DFT results

We ran hybrid DFT (HSE06) on CuCdGaS3 [Cm, #8] and found that its average volume per atom is 21.0 A^3/atom.
We ran DFT (r2SCAN) on LaAg2Al3 [P6/mmm] and found that its average volume per atom is 19.9 A^3/atom.
When Ti2ZnN MAX phase is calculated with DFT (r2SCAN), the average volume per atom is 13.0 A^3/atom.
When Ti6MoCo5 [Immm, #71] is calculated with DFT (r2SCAN), the average volume per atom is 13.7 A^3/atom.
We ran DFT (r2SCAN) on V6Mo5Fe [Immm, #71] and found that its average volume per atom is 14.0 A^3/atom.
Experimentally, LiNbO3 (R-3) has a volume of 11.26 Å³/atom (diffraction). When ilmenite-type LiNbO3 [R-3, #148] is calculated with rev-vdW-DF2, the average volume per atom is 11.2 A^3/atom.
When ScTi2O5 [Cmcm] is calculated with DFT (r2SCAN), the average volume per atom is 12.1 A^3/atom.
When Zn2SnGeN4 [Pc, #7] is calculated with DFT (r2SCAN), the average volume per atom is 12.4 A^3/atom.
We ran DFT (r2SCAN) on CaPdBi2 [P4/nmm, #129] and found that its average volume per atom is 26.3 A^3/atom.
Experiment gives MgTe (P63mc) a volume of 32.42 Å³/atom (diffraction). When MgTe [Fm-3m, #225] is calculated with DFT (r2SCAN), the average volume per atom is 26.3 A^3/atom.
When ZrNi2Zn3 [P6/mmm, #191] is calculated with DFT (r2SCAN), the average volume per atom is 14.0 A^3/atom.
We ran DFT (r2SCAN) on HfZrTaW3 [R3m] and found that its average volume per atom is 18.7 A^3/atom.